Computed values

PBEsol run on ordered Zr₀.₇₅Ti₀.₂₅O₂ (I4̄2m, tetragonal) finished: calculated smallest direct gap = 3.484 eV
HSE06 run on Ti₂LaKO₆ (Amm2, orthorhombic), -0.5% biaxial strain in the (001) plane finished: calculated smallest direct gap = 3.575 eV
PBE run on Be₂MgP₂ (P3̄m1, trigonal), on the lattice of MgBe2As2 finished: calculated smallest direct gap = 2.651 eV
PBE+D3(BJ) run on HfSn₂S₆ (P3̄m1, trigonal), -1% biaxial strain in the (0001) plane finished: calculated smallest direct gap = 1.514 eV
HSE06@PBE run on ordered In₀.₇₅Al₀.₁₂₅Ga₀.₁₂₅Se (Amm2, orthorhombic) finished: calculated smallest direct gap = 0.949 eV
PBE run on W₂GaCuO₈ (P2, monoclinic), +1.5% biaxial strain in the (010) plane finished: calculated smallest direct gap = 0.516 eV
PBE0 run on w-boron nitride (P6₃mc, hexagonal), -2.4% uniaxial strain along [11-20] finished: calculated smallest direct gap = 10.52 eV; vs experiment: BN (hexagonal layered, P63/mmc): smallest direct gap 6.36 eV (film, 300 K, photocurrent excitation spectroscopy)
GW (G0W0@PBE) run on InBN₂ (Pmn2₁, orthorhombic) finished: calculated smallest direct gap = 1.954 eV